When Nb₆MoPd (No. 139) ((110) biaxial strain, ε = -0.5%) is calculated with DFT (r2SCAN), the volume is 17 Å³/atom.
We ran DFT (PBEsol) on RuPtAl₂ (No. 123) (ordered P4/mmm structure with 67% unlike-atom pairs) and found that its volume is 14 Å³/atom.
When LaZn₂GaAl (No. 44) (P = 8 GPa) is calculated with PET-OMat-S (machine-learned potential), the volume is 18 Å³/atom.
When Ni₃Fe₂VO₈ (No. 166) is calculated with PBE+U, the volume is 11 Å³/atom.
When FeCo3Al2 (P4/mmm) (-0.5% uniaxial strain along [001]) is calculated with DFT (PBEsol), the volume is 11 Å³/atom.
When Sr4Sc2C (I41/amd) is calculated with DFT (r2SCAN), the volume is 37 Å³/atom.
We ran hybrid DFT (HSE06) on LaTaN₂O (No. 69) (+1.5% uniaxial deformation along [100]) and found that its volume is 13 Å³/atom.
Experimentally, AlH3 (Pnnm) at ambient pressure has a volume of 9.52 Å³/atom (293 K, diffraction). When alpha-AlH₃ (P = 10 GPa) is calculated with DFT (LDA), the volume is 7 Å³/atom.
We ran MS-PBEl on RaSrBiSbO₆ (No. 216) and found that its volume is 16 Å³/atom.
Measurements on unstrained VCo3 (P6/mmm) find a volume of 11.21 Å³/atom (diffraction). We ran DFT (r2SCAN) on VCo₃ (No. 194) ((101̄0) biaxial strain, ε = -1%) and found that its volume is 10 Å³/atom.
We ran EAM (force field) on AuAg₆ (No. 166) (P = 10 GPa) and found that its volume is 16 Å³/atom.
When Rb₂O₈IBr (No. 119) (P = 7.5 GPa) is calculated with DFT (r2SCAN), the volume is 16 Å³/atom.
When Ni₄Co₄Si₃Ge (No. 6) is calculated with PET-OMat-S (machine-learned potential), the volume is 11 Å³/atom.
Experimentally, Ta (P-421m) has a volume of 18.34 Å³/atom (diffraction). We ran SevenNet-l3i5 (machine-learned potential) on A15 Ta and found that its volume is 19 Å³/atom.
We ran HSE06+D3 on TlGaSSe (No. 156) and found that its volume is 26 Å³/atom.
We ran LDA+U on Ag2MnSiS4 (I-42m) (spins parallel) and found that its volume is 20 Å³/atom.